Within OFR2, PtPdMg₂Sr₂Si₄ in C222 is found to have an atomic volume of 19.2 Å^3/atom. zincblende BeSe in F4̄3m (pressure: 5 GPa) was studied in r2SCAN+D4, where its atomic volume equals 16.1 Å^3/atom. Within rVV10, montroydite (HgO) (ε_biax = -1% in the (001) plane) is found to have an atomic volume of 16.9 Å^3/atom. As measured, unstrained HgO (Pnma) has a volume of 16.07 Å³/atom (diffraction). Within PBEsol, Al₃BP₄ in P4̄m2 is found to have an atomic volume of 18.1 Å^3/atom. VAg₂CdS₄ in I4̄ was studied in r2SCAN, where its atomic volume equals 22.8 Å^3/atom. Within r2SCAN+rVV10, VTaCSe2 in P3m1 is found to have an atomic volume of 16.1 Å^3/atom. Within HSE06, Be₂BaPAs in I4mm is found to have an atomic volume of 18.7 Å^3/atom. SnAlAgS₄ in I4̄ was studied in PBEsol, where its atomic volume equals 23.2 Å^3/atom. PtSnHfSe₆ in R3 (ε_biax = +2.4% in the (0001) plane) was studied in r2SCAN+D3(BJ), where its atomic volume equals 25.4 Å^3/atom. Within PBEsol, AlIn₃P₂As₂ in P3m1 (-3% axial strain in the [11̄00] direction) is found to have an atomic volume of 25.0 Å^3/atom. W2Re in Cmmm was studied in GAM, where its atomic volume equals 15.4 Å^3/atom. Within mBEEF, RhMoZr₂ in Fm3̄m is found to have an atomic volume of 17.6 Å^3/atom. AlGeSb in P3̄m1 was studied in PET-OMAD-S (machine-learned potential), where its atomic volume equals 27.6 Å^3/atom. Within PBEsol+U, MnBa₂TeO₆ in Fm3̄m (remark: not the ground state) is found to have an atomic volume of 13.8 Å^3/atom. Experimentally, it has a volume of 13.82 Å³/atom (2 K, diffraction). Ba4Mg in I4/m was studied in PBEsol, where its atomic volume equals 50.4 Å^3/atom. Nb₄Se₇S in R3m was studied in r2SCAN+D3(BJ), where its atomic volume equals 21.8 Å^3/atom. Within PET-OMat-S (machine-learned potential), Al₄NPAs₂ in Amm2 is found to have an atomic volume of 19.0 Å^3/atom. Within MACE-MPA-0 (machine-learned potential), Al₄Cu₃Ni in P4/mmm (remark: doubtful: it relaxed to a cell whose proportions differ from the given one's by over 8%) is found to have an atomic volume of 12.9 Å^3/atom. Within PET-MAD-S 1.6 (machine-learned potential), BaF₂ in P6̄2m is found to have an atomic volume of 17.8 Å^3/atom. In experiments on BaF2 (Fm-3m), the volume is 19.86 Å³/atom (diffraction). Within PET-MAD-S 1.6 (machine-learned potential), Sn₂Cs₂BrCl₅ in Cm is found to have an atomic volume of 34.5 Å^3/atom. Within optB86b-vdW, Pt₂Nb in Fd3̄m is found to have an atomic volume of 16.6 Å^3/atom. When Pt2Nb (Immm) is measured, the volume is 15.60 Å³/atom (diffraction). LiInZrSe3 in P21/m was studied in r2SCAN+rVV10, where its atomic volume equals 24.6 Å^3/atom. PbLa2TiO6 in R-3 was studied in PBEsol, where its atomic volume equals 14.7 Å^3/atom. Within HSE06+D3(BJ), WSCl₄ in P1̄ (pressure: 1 GPa) is found to have an atomic volume of 23.5 Å^3/atom. As measured, WSCl4 (P-1) at ambient pressure has a volume of 26.27 Å³/atom (diffraction).